First-principles data

strontium indium sulfide in Cccm, #66 was studied in DFT (PBE), where its net magnetization equals 0.0 μB/atom.
ScPdCuAu in P4/nmm was studied in r2SCAN meta-GGA, where its mean atomic volume equals 16 Å^3/atom.
vacancy-ordered double perovskite Rb2PdBr6 in Fm-3m was studied in HSE06 hybrid DFT, where its computed smallest valence-to-conduction band separation at the same k-point equals 1.32 eV.
YAlCrS₄ in I4̄, #82 was studied in r2SCAN+rVV10, where its mean atomic volume equals 21 Å^3/atom.
Tl₂La₂Ti₃O₁₀ in I4/mmm, #139 was studied in r2SCAN meta-GGA, where its computed smallest valence-to-conduction band separation at the same k-point equals 2.59 eV.
LiZnSi in P6̄m2, #187 was studied in r2SCAN meta-GGA, where its formation enthalpy equals -0.2 eV per atom.
Ni₃Ge₂Si in P6₃/mmc, #194 was studied in r2SCAN meta-GGA, where its shear modulus equals 53 GPa and its Young's modulus (Y) equals 145 GPa.
Within r2SCAN meta-GGA, pyrite-type SiP2 in Pa-3 (no spin) is found to have a density of 3.19 g/cm^3, a cohesive energy (E_coh) of 3.96 eV per atom and a DOS at E_F of 0.12 per eV per atom.
MoSCl in P2₁/m, #11 was studied in r2SCAN+rVV10, where its density equals 4.45 g/cm^3, its E_compound − E_competing phases equals 243 meV per atom and its cohesive energy (E_coh) equals 4.36 eV per atom.
Within r2SCAN meta-GGA, K₂YGaTe₄ in P1̄, #2 is found to have a density of 4.27 g/cm^3, an E_compound − E_competing phases of 71 meV per atom and a cohesive energy (E_coh) of 3.41 eV per atom.
LiCr2F6 in P1 was studied in r2SCAN+U, where its largest atom-resolved magnetic moment equals 3.13 μB, its net magnetization equals 0.77 T and its energy advantage of parallel spin alignment over the best alternative arrangement equals 2 meV per magnetic atom.
Within DFT (PBEsol), LuIr₂B₂ in Fddd, #70 is found to have an average linear CTE at 300 K from full quasi-harmonic PBEsol calculations of 7.1 10⁻⁶/K and a degree of cancellation of the positive part of the thermal expansion by negative-γ phonon modes at 300 K with the PBEsol functional of 0.0 %.
Cr(IO3)3 in P63 was studied in r2SCAN+rVV10, where its density equals 5.21 g/cm^3, its E_compound − E_competing phases equals -24 meV per atom and its cohesive energy (E_coh) equals 3.36 eV per atom.
Within r2SCAN meta-GGA, Na2CdIrO4 in P2/m is found to have a density of 7.20 g/cm^3, an E_compound − E_competing phases of 37 meV per atom and a cohesive energy (E_coh) of 4.02 eV per atom.
Within spin-polarised G0W0@HSE06, chromium vanadate-III is found to have an E(lowest unoccupied d) − E_CBM (G₀W₀/HSE06) of 0.00 eV.
As measured, KAsSe2 (P1) has a volume of 30.79 Å³/atom (diffraction). KAsSe2 in Cc was studied in rev-vdW-DF2, where its mean atomic volume equals 34 Å^3/atom.
NaH2BCO5 in P-1 was studied in r2SCAN+rVV10, where its mean atomic volume equals 9 Å^3/atom.
Ag₂Ba₉As₂S₇ in R3̄m, #166 was studied in DFT (PBE), where its computed smallest valence-to-conduction band separation at the same k-point equals 0.40 eV.
Within r2SCAN+U, Co₃Fe₆Ge₃O₁₆ in Cm, #8 is found to have a formation enthalpy of -1.6 eV per atom.
Within r2SCAN meta-GGA, TbAu₂Pb₅ in Amm2, #38 is found to have a density of 11.53 g/cm^3, an E_compound − E_competing phases of 93 meV per atom and a DOS at E_F of 0.48 per eV per atom.
Li2Co2GeS5 in C2 was studied in DFT (PBEsol), where its largest atom-resolved magnetic moment equals 1.52 μB, its net magnetization equals 0.00 T and its energy advantage of parallel spin alignment over the best alternative arrangement equals -118 meV per magnetic atom.
SrCrHO₂ in P4₂/mmc, #131 (double counting: following, kelvin: 600) was studied in PBEsol+DMFT at 600 K, where its minimum of the magnetic-ion character at the VBM and at the CBM (DMFT, 0 if gapless or if the gap is set by a wide band) equals 70 %.
Within r2SCAN, Reuss's bound at 300 K, GdBiSc2O6 in Pmn21 is found to have a Reuss bulk modulus K_R at 300 K (r2SCAN) of 155.7 GPa.
Within r2SCAN meta-GGA, VCoB₂ in Amm2, #38 is found to have a density of 6.42 g/cm^3, a cohesive energy (E_coh) of 5.93 eV per atom and a DOS at E_F of 0.528 per eV per atom.
K2PtAs2 in Cmcm was studied in r2SCAN+rVV10, where its mean atomic volume equals 27 Å^3/atom.
MgThN₂ in R3̄m, #166 was studied in HSE06+D3, where its computed smallest valence-to-conduction band separation at the same k-point equals 3.05 eV, its density equals 8.37 g/cm^3 and its E_compound − E_competing phases equals 113 meV per atom.
Within HSE06 with spin-orbit coupling, MgCd₂S₃ in Immm, #71 is found to have a computed band gap of 1.7 eV.
Mg₂Co₃Si in R3̄m, #166 was studied in DFT (PBE), where its formation enthalpy equals -0.3 eV per atom.
CsPaF₆ in P6₃/mmc, #194 was studied in HSE06 hybrid DFT, where its computed band gap equals 6.9 eV.
Within r2SCAN meta-GGA, Cs3Cr2Cl9 in R3m is found to have a computed band gap of 2.6 eV.
LiSi₂N₃ in Cmc2₁, #36 was studied in DFT (PBE), where its mean atomic volume equals 10 Å^3/atom.
SbAs₃TeS₅ in P2₁, #4 was studied in HSE06 hybrid DFT, where its computed smallest valence-to-conduction band separation at the same k-point equals 1.79 eV.